r²SCAN gives TaPd₂ (space group Immm) a bulk modulus of 225 GPa.
r²SCAN predicts that Hf5Sn3C (space group P63/mcm) has a bulk modulus of 130 GPa.
r²SCAN predicts that GaAlSb₂ (space group P4̄m2) has a bulk modulus of 55 GPa.
r²SCAN gives Hf5BSb3 (space group P63/mcm) a bulk modulus of 132 GPa.
r²SCAN gives CaRuO₄ (space group Pbcn) a bulk modulus of 86 GPa.
r²SCAN gives Ba2HfIrO6 (space group Fm-3m) a bulk modulus of 183 GPa.
In experiments on Gd2Zr2O7 (Fd-3m), the bulk modulus is 174 GPa (ultrasonic pulse-echo). r²SCAN predicts that Gd₂Zr₂O₇ pyrochlore has a bulk modulus of 177 GPa.
r²SCAN gives SrSeO4 (space group I41/a) a bulk modulus of 77 GPa.
r²SCAN gives AgHg₂AlS₄ (space group I4̄) a bulk modulus of 64 GPa.
r²SCAN+rVV10 predicts that Cs₂Cu₂Sb₂Se₅ (space group P1̄) has a bulk modulus of 23 GPa.
r²SCAN gives KPrTe₂ (space group R3̄m) a bulk modulus of 28 GPa.
r²SCAN+rVV10 predicts that MgSb₂ (space group Immm) has a bulk modulus of 57 GPa.
r²SCAN+rVV10 predicts that Pt2GaSb (space group P-6m2) has a bulk modulus of 159 GPa.
r²SCAN gives Sr₂Nb₂O₇ (space group P1̄) a bulk modulus of 79 GPa.
r²SCAN predicts that Rh₅Pt₄ (space group I4/mmm) has a bulk modulus of 279 GPa.
r²SCAN predicts that Sc6MgNi2 (space group Immm) has a bulk modulus of 68 GPa.